orthorhombic LaSc3 [Cmmm, orthorhombic] by PBEsol => length of lattice vector a 6.656 Å, unit cell dimension b 9.111 Å, cell parameter along the c axis 3.375 Å, density 4.443 g/cm^3, average nearest-neighbor distance ⟨dNN⟩ 3.287 Å
orthorhombic AgBTi [Cmcm, orthorhombic], -1.2% biaxial strain in the (100) plane by TM (remark: doubtful) => E_strained − E_unstrained 3.027 meV/atom
TiV2MoS6 [R3] by PBEsol => electronic DOS in a window of about ±0.2 eV centered on the Fermi energy 0.599 states/eV per atom
tetragonal Mo3TaW2 [P4mm, tetragonal], on the lattice of Ti2TaMo3 by r2SCAN => phonon contribution to the basal-plane electrical resistivity at 300 K 5.260 μΩ·cm, c-axis resistivity due to electron-phonon scattering at 300 K 6.005 μΩ·cm, λ 0.253, conduction-electron mean free path at 300 K 18.30 nm
BaCu2GeS3Se [P1], -1% biaxial strain in the (100) plane by r2SCAN => length of lattice vector a 6.174 Å, unit cell dimension b 6.202 Å, cell parameter along the c axis 6.226 Å, density 4.670 g/cm^3, average nearest-neighbor distance ⟨dNN⟩ 2.375 Å, shortest S–X distance (X in the first shell) 2.218 Å
hexagonal AlB8Mg3 [P6/mmm, hexagonal] by LDA => heat of formation -0.16 eV atom⁻¹
trigonal Al3Ga3P2Sb4 [P3m1, trigonal] by revPBE0 => calculated smallest direct gap 0.801 eV
orthorhombic AlAsGa2P2 [Imm2, orthorhombic] by PBEsol => longitudinal sound speed in the polycrystalline material 5.992 km s⁻¹, polycrystalline shear wave velocity 3.449 km s⁻¹, Debye temperature ΘD from the average sound velocity 413.1 K
tetragonal BiSbSc2Zr2 [I4mm, tetragonal] by PBEsol => heat of formation -0.68 eV atom⁻¹
zinc-blende gallium nitride, +0.75% uniaxial strain along [111] by r2SCAN => length of lattice vector a 4.514 Å, density 6.048 g/cm^3, average nearest-neighbor distance ⟨dNN⟩ 1.953 Å, shortest Ga–X distance (X in the first shell) 1.953 Å, longest Ga bond length in the first coordination shell 1.959 Å, ⟨ε⊥⟩ -0.128 %; vs observed: unstrained GaN (zincblende, F-43m): density = 6.095 g/cm³; unstrained GaN (β, F-43m): a = 4.52 Å
hexagonal Al3Co6GaSr2 [P-6m2, hexagonal] by SevenNet-0 (machine-learned potential) => B0 112 GPa
monoclinic ordered Sn0.4Si0.1Ge0.5 [Cm, monoclinic] by LDA => heat of formation 0.06 eV atom⁻¹
Ge4I5Br3 [Cm] by SCAN0 => calculated band gap Eg 3.33 eV
rhombohedral Ba3NiO4 [R-3c, rhombohedral], +2.4% uniaxial strain along [11-20], other dimensions held by PBEsol => net magnetic moment μ 0.25 μB/atom
Mg5CdO6 [P-3m1] by HSE06+BSE => binding energy of the first direct exciton 0.604 eV, refractive index at 589 nm including excitonic effects 1.948
NiAs-type SnCu [P63/mmc] by PET-MAD-S 1.6 (machine-learned potential) => cell volume per atom 18.7 Å³ per atom; vs observed: volume = 19.33 Å³/atom (diffraction)